Computed values

- Ca₂N (R3̄m, #166): DFT-PBE lattice parameter a 3.604 angstrom, length of lattice vector c 19.25 angstrom, D_calc 2.167 g/cm^3, nearest-neighbor distance averaged over all atoms 2.429 angstrom; vs measured: a = 3.624, c = 19.1 Å (powder diffraction)
- HfWO5 (Pmn21), at 4 GPa: DFT-r2SCAN lattice parameter a 3.810 angstrom, b lattice parameter 3.893 angstrom, length of lattice vector c 13.12 angstrom, D_calc 7.550 g/cm^3, nearest-neighbor distance averaged over all atoms 1.882 angstrom, shortest bond length from W to its first coordination sphere 1.768 angstrom
- Al₂GaSrSi (P3̄m1, #164), ε_[11̄00] = -1%, uniaxial: DFT-r2SCAN lattice parameter a 4.142 angstrom, length of lattice vector c 15.47 angstrom, D_calc 3.432 g/cm^3, nearest-neighbor distance averaged over all atoms 2.682 angstrom, shortest bond length from Al to its first coordination sphere 2.538 angstrom, largest Al–ligand distance in the first coordination shell 2.949 angstrom
- GeSiO4 (F-43m): DFT-r2SCAN lattice parameter a 7.663 angstrom, D_calc 2.431 g/cm^3, nearest-neighbor distance averaged over all atoms 1.622 angstrom
- ordered Sc₀.₆In₀.₂Al₀.₂N (Cm, #8), +3.6% (100) biaxial strain: DFT-r2SCAN lattice parameter a 10.55 angstrom, b lattice parameter 3.269 angstrom, length of lattice vector c 7.978 angstrom, D_calc 4.917 g/cm^3, nearest-neighbor distance averaged over all atoms 2.156 angstrom, shortest bond length from N to its first coordination sphere 2.118 angstrom
- CoZnAsBr (R3m): DFT-PBEsol lattice parameter a 3.498 angstrom, length of lattice vector c 22.11 angstrom, D_calc 5.936 g/cm^3, nearest-neighbor distance averaged over all atoms 2.313 angstrom, shortest bond length from Br to its first coordination sphere 2.374 angstrom, largest Br–ligand distance in the first coordination shell 2.593 angstrom
- Ti₃TaSi₃Ge (Pm, #6): DFT-PBEsol lattice parameter a 4.416 angstrom, b lattice parameter 3.579 angstrom, length of lattice vector c 7.512 angstrom, D_calc 6.733 g/cm^3, nearest-neighbor distance averaged over all atoms 2.574 angstrom, β (conventional cell) 90.15 degrees
- ordered Zr₀.₅Ti₀.₅Si₂ (Amm2, #38), +2% (001) biaxial strain: DFT-PBEsol lattice parameter a 3.680 angstrom, b lattice parameter 3.666 angstrom, length of lattice vector c 13.81 angstrom, D_calc 4.483 g/cm^3, nearest-neighbor distance averaged over all atoms 2.567 angstrom, shortest bond length from Si to its first coordination sphere 2.429 angstrom
- SnNiCu₂ (Amm2, #38), ε_[010] = -1.2%, uniaxial: DFT-PBEsol lattice parameter a 4.265 angstrom, b lattice parameter 5.368 angstrom, length of lattice vector c 9.259 angstrom, D_calc 9.541 g/cm^3, nearest-neighbor distance averaged over all atoms 2.563 angstrom, shortest bond length from Cu to its first coordination sphere 2.503 angstrom
- RhSr₂O₂S₂ (Imm2, #44): DFT-PBE lattice parameter a 4.018 angstrom, b lattice parameter 4.541 angstrom, length of lattice vector c 14.35 angstrom, D_calc 4.748 g/cm^3, nearest-neighbor distance averaged over all atoms 2.291 angstrom, shortest bond length from Sr to its first coordination sphere 2.386 angstrom
- Ga₃AsP₂O₁₂ (C2, #5), -0.8% (100) biaxial strain: DFT-r2SCAN lattice parameter a 8.688 angstrom, b lattice parameter 4.857 angstrom, length of lattice vector c 11.11 angstrom, D_calc 3.812 g/cm^3, nearest-neighbor distance averaged over all atoms 1.622 angstrom, shortest bond length from O to its first coordination sphere 1.530 angstrom
- NbWCSi (R3m, #160), +2.4% (0001) biaxial strain: DFT-r2SCAN lattice parameter a 3.205 angstrom, length of lattice vector c 18.71 angstrom, D_calc 9.488 g/cm^3, nearest-neighbor distance averaged over all atoms 2.280 angstrom, shortest bond length from Si to its first coordination sphere 2.653 angstrom, largest Si–ligand distance in the first coordination shell 3.205 angstrom
- ordered Si₃.₅Ge₀.₅C₃ (R3m, #160): rev-vdW-DF2 lattice parameter a 3.069 angstrom, length of lattice vector c 61.77 angstrom, D_calc 3.375 g/cm^3, nearest-neighbor distance averaged over all atoms 1.930 angstrom, shortest bond length from Ge to its first coordination sphere 2.514 angstrom, largest Ge–ligand distance in the first coordination shell 2.514 angstrom
- ordered Zr₀.₂₅Ti₀.₇₅N (R3̄m, #166): DFT-PBEsol lattice parameter a 3.039 angstrom, length of lattice vector c 29.80 angstrom, D_calc 6.080 g/cm^3, nearest-neighbor distance averaged over all atoms 2.133 angstrom, shortest bond length from Zr to its first coordination sphere 2.239 angstrom, largest Zr–ligand distance in the first coordination shell 2.239 angstrom
- ordered ScGa₀.₅Al₀.₅O₃ (R3, #146): DFT-PBEsol lattice parameter a 5.103 angstrom, length of lattice vector c 13.74 angstrom, D_calc 4.544 g/cm^3, nearest-neighbor distance averaged over all atoms 1.945 angstrom
- AlScO₃ (I4/mcm, #140), at 6 gigapascals: DFT-PBEsol lattice parameter a 5.048 angstrom, length of lattice vector c 7.131 angstrom, D_calc 4.384 g/cm^3, nearest-neighbor distance averaged over all atoms 1.894 angstrom, shortest bond length from Al to its first coordination sphere 1.783 angstrom, largest Al–ligand distance in the first coordination shell 1.868 angstrom; vs measured: AlScO3 (perovskite, Pnma) at ambient pressure: density 4.28 g/cm³